DFT results

- CaHMgN (space group I41md, no. 109), +0.75% equibiaxial strain in (100): DFT (PBE) theoretical VBM–CBM gap 1.6 eV
- As3Ga5InP3 (space group Cm, no. 8), -0.75% equibiaxial strain in (001): r2SCAN meta-GGA hole conductivity effective mass (directional harmonic mean) 0.205 m_0, strain energy Es 1.184 meV/atom, mean in-plane normal stress in the tension-positive convention -1.123 GPa
- Co3Ge2SiTi3 (space group P-6, no. 174), (10-10) biaxial strain, ε∥ = +3%, ε⊥ = 0: DFT (PBE) (remark: doubtful) strain energy Es 26.16 meV/atom
- WS2, sheet, +2% biaxial strain in its plane: HSE06@PBE ionization energy 5.8 eV
- AgBaIn2Ir (space group I4mm, no. 107): PET-MAD-S 1.6 (machine-learned potential) elastic stiffness c44 26.87 GPa, ν (Hill average) 0.342, polycrystalline P-wave velocity 3.159 km s⁻¹, shear sound speed (polycrystalline) 1.549 km s⁻¹, Debye temperature from elastic constants 176.9 K
- WSSe, sheet: DFT (PBEsol) ionization energy 5.4 eV
- MoS3SeV (space group P3m1, no. 156): PBE+D3(BJ) V/N 18 Å^3/atom
- Nb4Ni3P8 (space group P-4m2, no. 115): BLYP N(E) within ~0.4 eV of EF 0.422 states/eV per atom
- NaO4VZn (space group Cmcm, no. 63): DFT (PBE) E_form -2.2 eV per atom
- Ti2PtPdSi2 (space group Pmn21), -2.4% uniaxial strain along [001]: PET-OMat-S (machine-learned potential) V/N 15 Å^3/atom
- Ag2NiPt (space group P3m1, no. 156): SevenNet-0 (machine-learned potential) Hill-averaged shear modulus GH 35.20 GPa, Young's modulus E in the Hill approximation 97.65 GPa, elastic stiffness c11 237.1 GPa, elastic stiffness c12 159.1 GPa, elastic stiffness c13 90.29 GPa, elastic stiffness c33 181.3 GPa
- lithium metatantalate (LiTaO3) (space group R3, no. 146), R3 ordering, 61% unlike pairs: DFT (PBE) E_form -2.6 eV per atom; vs measured: LiTaO3 (hexagonal, R3c): formation enthalpy = -1419.2 kJ/mol, or -2.9418 eV/atom (298 K)
- Li2GaAlO4 (space group C2/m), -3% biaxial strain in the (010) plane: DFT (PBEsol) (remark: doubtful) hole conductivity effective mass (directional harmonic mean) 1.532 m_0
- S2SeTeZn4 (space group Pmm2, no. 25), (010) biaxial strain, ε∥ = -3%, ε⊥ = 0: DFT (PBEsol) strain energy Es 21.48 meV/atom, mean in-plane normal stress in the tension-positive convention -5.282 GPa
- AlB2P3 (space group Imm2, no. 44): HSE06@PBE theoretical lowest direct bandgap 1.501 eV
- lead titanium oxide (PbTiO3) (space group Pm-3m, no. 221), fixed PbZrO3 cell: DFT (PBE) ν (Hill average) 0.233, polycrystalline P-wave velocity 4.563 km s⁻¹, shear sound speed (polycrystalline) 2.692 km s⁻¹, Debye temperature from elastic constants 362.6 K; vs measured: unstrained PbTiO3 (tetragonal perovskite, P4mm): Poisson's ratio = 0.2; unstrained PbTiO3 (P4mm): Debye temperature = 337 K (polycrystal, calorimetric, specific heat)
- MgAg2 (space group Immm), -1.5% uniaxial strain along [001]: EAM (force field) (remark: doubtful: it relaxed to a cell whose proportions differ from the given one's by over 8%; without LO-TO splitting) highest-frequency Γ mode without LO–TO splitting 270 cm⁻¹
- BaO6Pb2Sr (space group P4/mmm, no. 123): MACE-MPA-0 (machine-learned potential) (remark: without LO-TO splitting) highest-frequency Γ mode without LO–TO splitting 615 cm⁻¹
- MoN2Ti (space group P4/mmm, no. 123): revPBE N(E) within ~0.2 eV of EF 0.582 states/eV per atom, mean Fermi velocity ⟨vF⟩ 5.479 10⁵ m/s
- MnZnTe2 (space group P-4m2): r2SCAN meta-GGA magnetic moment per atom 0.0 μB per atom
- Al2HfO6Sr (space group R32, no. 155), pressurized to 12 GPa: PET-MAD-S 1.6 (machine-learned potential) V/N 10 Å^3/atom
- MoSeTe (space group P-6m2): PBE+D3(BJ) lowest optical-branch frequency at the BZ center (negative for an imaginary mode) 31.36 cm⁻¹
- O2PbSn (space group Cmc21, no. 36): rVV10 cell length a 4.851 Å, unit-cell edge length b 5.237 Å, length of lattice vector c 11.85 Å, D_calc 7.895 g/cm^3, mean NN distance 2.194 Å
- C3Hf2NTi2 (space group R3m, no. 160), uniaxial [1-100] strain of +0.8%: PET-OMAD-S (machine-learned potential) strain energy Es 0.850 meV/atom, σ_uniaxial (tensile > 0) 3.154 GPa
- K4NbO6Sb (space group P3, no. 143): DFT (PBE) (remark: doubtful: the cell is unstable against strain in DFT) elastic stiffness c11 48.54 GPa, elastic stiffness c12 50.55 GPa, elastic stiffness c13 1.09 GPa, elastic stiffness c33 104.5 GPa, elastic stiffness c44 2.56 GPa
- CdSSeZn (space group P3m1, no. 156): vdW-DF electron effective mass 0.10 m_0
- rock-salt ZnTe (space group Fm-3m), on the lattice of MnTe: DFT (PBE) N(E) within ~0.2 eV of EF 0.474 states/eV per atom, mean Fermi velocity ⟨vF⟩ 6.738 10⁵ m/s
- L10-ordered GaMn: DFT (PBEsol) theoretical VBM–CBM gap 0.0 eV
- AlGaSb2 (space group P3m1, no. 156): DFT (PBEsol) (remark: without LO-TO splitting) highest-frequency Γ mode without LO–TO splitting 315 cm⁻¹
- CdS (space group F-43m), on the lattice of CdSe: AM05 theoretical VBM–CBM gap 0.9 eV; vs measured: unstrained CdS (cubic, F-43m): band gap = 2.5 eV (direct)
- AgGaS4Zn2 (space group Pmn21, no. 31): r2SCAN meta-GGA V/N 21 Å^3/atom
- hcp copper, +2.4% equibiaxial strain in (11-20): DFT (PBEsol) N(E) within ~0.2 eV of EF 0.327 states/eV per atom, mean Fermi velocity ⟨vF⟩ 9.659 10⁵ m/s, mean in-plane normal stress in the tension-positive convention 5.534 GPa